Calculated properties

According to r²SCAN, Ca4N2ClI (space group R-3m, no. 166) (biaxially strained by +2.4% in the (11-20) plane, cell otherwise fixed) has an energy relative to the unstrained cell of 10.07 meV/atom and a mean in-plane stress, positive in tension of 3.034 GPa.
According to optB86b-vdW, In2Al2P3As (space group R3m, no. 160) (+1.5% biaxial strain parallel to (0001)) has a volume of 24.4 Å³/atom.
According to r2SCAN+D3(BJ)-ATM+SOC, HfTaGe (space group Ima2, no. 46) has a volume of 17.7 Å³/atom.
According to GGA-PBEsol, La2CoNiO6 (space group R-3, no. 148) ([11-20]–[1-100] shear strain: +2.4%) has a density of states within about 0.2 eV of the Fermi level of 0.638 states/eV per atom, a spin polarisation near the Fermi level of -55.68 % and a largest spin moment on one atom of 0.919 μB.
According to r²SCAN, NaLaRuH6 (space group F-43m, no. 216) has a density of 4.608 g/cm³, a mean distance to the nearest neighbour of 1.900 Å, a lattice constant a of 7.292 Å and a mean distance from the La site to its 12 nearest neighbours of 2.581 Å.
At the GGA-PBEsol level, YScCu2Si2 (space group Imm2, no. 44) shows a formation energy of -0.68 eV/atom.
At the r²SCAN level, Ca4Nb2Se9 (space group P63/m, no. 176) shows a volume of 28.1 Å³/atom.
At the Hartree-Fock level, chalcopyrite magnesium germanium arsenide (under 1.5 GPa pressure) shows a volume of 24.9 Å³/atom.
According to r²SCAN, SrPb5Se6 (space group C2/m, no. 12) (remark: without LO-TO splitting) has a highest zone-center phonon frequency of 145 cm-1.
According to HSE12, CaZnGa3 (space group I-4m2, no. 119) has a theoretical band gap of 0.00 eV.
At the r²SCAN level, CoSn4 (space group Ccce) shows a formation energy of 0.08 eV/atom.
At the PET-OMat-S (machine-learned potential) level, InTlAl3Sb5 (space group Imm2, no. 44) shows a bulk modulus of 42 GPa.
At the GGA-PBEsol level, Na2GaAlO4 (space group I-4, no. 82) shows a volume of 12.6 Å³/atom.
At the rVV10 level, GaCl2I (space group C2/m) shows a volume of 33.3 Å³/atom.
According to GGA-PBEsol, Zr4Ga2CN (space group P-3m1, no. 164) has a shear modulus (Hill average) of 95.39 GPa, a Young's modulus (Hill average) of 234.8 GPa, an elastic constant C11 of 271.7 GPa, an elastic constant C12 of 78.04 GPa, an elastic constant C13 of 91.82 GPa and an elastic constant C33 of 241.2 GPa.
According to rVV10, HfSnSe2Te2 (space group P-3m1, no. 164) (under uniaxial strain of -3.6% in the [0001] direction, other dimensions fixed) (remark: without LO-TO splitting) has a highest zone-center phonon frequency of 224 cm-1.
According to r²SCAN, Sc2GaAlN4 (space group P3m1, no. 156) has a volume of 12.6 Å³/atom.
At the GGA-PBEsol level, wurtzite aluminum antimonide (-2.25% biaxial strain parallel to (0001)) shows a theoretical band gap of 0.87 eV. Experiment gives unstrained AlSb (F-43m) a band gap of 1.6 eV.
At the GGA-PBEsol level, AgMn2TlTe4 (space group I-42m, no. 121) shows a bulk modulus of 41 GPa.
At the PBEsol+DMFT level, MoBr6 (space group R-3, no. 148) (under 4 GPa pressure) shows a largest lasting moment of a d shell in the paramagnet of 0.026 μB, a largest instantaneous moment of a d shell of 1.777 μB and a mass enhancement of the quasiparticles of 1.087.
According to PET-OMAD-S+D3(BJ) (machine-learned potential), K2HSeI (space group P21/m) has a formation energy of -1.13 eV/atom.
According to r²SCAN, Ba3SrNb2O9 (space group P-3m1, no. 164) (-4.5% biaxial strain parallel to (10-10)) (remark: without LO-TO splitting) has a highest zone-center phonon frequency of 862 cm-1.
According to r²SCAN, BaSrMg4Ag6 (space group P6/mmm, no. 191) (+4.5% biaxial strain parallel to (10-10)) (remark: doubtful) has an energy relative to the unstrained cell of 25.42 meV/atom.
According to GGA-PBEsol, SrSi4O9 (space group P-6c2, no. 188) has a mean electronic relative permittivity of 2.860, a long-wavelength refractive index (mean over directions) of 1.691 and a birefringence (extraordinary less ordinary index) of -0.014.
At the GGA-PBEsol level, cobalt digermanide (space group I4/mcm, no. 140) shows a volume of 13.5 Å³/atom.
According to r²SCAN, Hg2GeTe4 (space group I-4, no. 82) has a mean electron effective mass of 0.06 m_e.
At the DFT-LDA level, Rb2PdSeS (space group C2/m) shows a theoretical band gap of 0.83 eV.
According to r²SCAN, Sc2InAlN4 (space group R3m, no. 160) (+1.5% biaxial strain parallel to (0001)) has a volume of 11.2 Å³/atom.
According to rSCAN, SrCrF6 (space group P312) (remark: doubtful) has a mean electron effective mass of 5.85 m_e.
According to r²SCAN, pyrochlore calcium pyrotantalate (under 5 GPa pressure) has a lowest optical phonon at the zone centre (negative if imaginary) of 56.14 cm⁻¹, a mean electronic relative permittivity of 4.490, a long-wavelength refractive index (mean over directions) of 2.119 and a birefringence (extraordinary less ordinary index) of 0.000.
According to GGA-PBEsol, Sc2GaAl2N5 (space group R3m, no. 160) has a volume of 9.7 Å³/atom.
At the HSE level, aluminum niobate (space group P2/c, no. 13) (remark: doubtful: it includes the strain energy of another functional's geometry) shows a formation energy of -2.97 eV/atom.